Compound & Symmetry & Case & Method & Remark & Result & expt. \\
\hline
SiGe (11-20) surface & P-3m1 & H-passivated thin film, t = 5.9 Å & DFT (PBE) & - & ionization potential 5.08 eV & - \\
WMoSe4 & C2/m & - & PET-OMAD-S (machine-learned potential) & doubtful: it includes the strain energy of another functional's geometry & formation energy -0.65 eV per atom & - \\
rutile ZnF2 & P42/mnm & - & DFT-LDA & - & volume 11.2 Å³ per atom & volume 11.56 Å³/atom (293 K, diffraction) \\
YCBr & C2/m & - & PBE+D3(BJ) & - & density of states within about 0.4 eV of the Fermi level 0.264 states/eV per atom & - \\
NiCu2Al3 (10-10) surface & P-3m1 & film 10.7 angstroms in thickness & optB86b-vdW & - & density of states within about 0.2 eV of the Fermi level 0.292 states/eV per atom & - \\
MoSeTe & P63mc & - & LDA (VWN) & - & mean electron effective mass 0.55 electron masses & - \\
Ti4SiPd & P-6m2 & - & DFT (PBE) & - & density of states within about 0.2 eV of the Fermi level 0.932 states/eV per atom & - \\
PtPdNi2 & Pmmm & - & EAM (force field) & - & bulk modulus 197 GPa & - \\